DFT results

In₅GaAl₂As₈ [Amm2, No. 38] by PBEsol -> formation energy -0.3 eV per atom
Ti3MoCo2 [Cmmm] by optPBE-vdW -> density of states within about 0.4 eV of the Fermi energy 0.830 states/eV per atom, spin polarisation near the Fermi level 2.26 %, maximum local spin moment 0.517 Bohr magnetons
SrRuGa [P4/nmm], (101) surface, 3.8 Å film by HSE06 (remark: doubtful: it includes the strain energy of another functional's geometry) -> surface energy per unit area 1.1 J/m²
Hf₂ZrC₂N [P3̄m1, No. 164], (112̄0) surface, 9.8 Å thin film by r2SCAN -> density of states within about 0.2 eV of the Fermi energy 0.280 states/eV per atom
BaH₂SiP₄O₁₄ [P1̄, No. 2], Ge_P defect (site 2 of 2), 1 out of 8 by HSE06 -> substitution energy 5.3 eV
ScCu2Si [Cmcm], (001) surface, 9.5 Å film by r2SCAN -> WF 4.0 eV
BaSr2RhO5 [Immm] by SevenNet-0 (machine-learned potential) -> wavenumber of the lowest-lying optical phonon at the Brillouin zone centre (negative if imaginary) 52.48 1/cm
PdAgF₄ [C2/m, No. 12], (100) surface, 14.3 Å thin film by SOGGA -> WF 6.3 eV
distrontium stannate [P4₂/ncm, No. 138], Mo_Sn defect, 1 out of 4 by EV93 -> theoretical largest eigenvalue gap in the neighborhood of the Fermi level 2.068 eV, theoretical occupied-unoccupied gap 0.170 eV [measured: undoped Sr2SnO4 (Cmce): optical gap = 4.6 eV (roughly, at an unstated temperature, by optical absorption)]
Mg12AuIn3 [P4/mmm], neutral Ar interstitial, 32-atom cell by r2SCAN -> maximum host-atom displacement 1.148 angstrom
TaCo2Al [Fm-3m], Sn substituting for Co, 1 in 16 by PBEsol+DMFT -> maximum dynamically screened moment of a d shell in the paramagnetic state 0.559 Bohr magnetons, largest equal-time local magnetic moment of any d shell 1.463 Bohr magnetons
V₄AuCuC₂ [P6̄m2, No. 187] by PET-OMAD-S (machine-learned potential) -> G_VRH 79.13 GPa, Young's modulus (Voigt–Reuss–Hill average) 208.3 GPa, C11 301.9 GPa, C12 141.0 GPa, C13 127.0 GPa, C33 306.2 GPa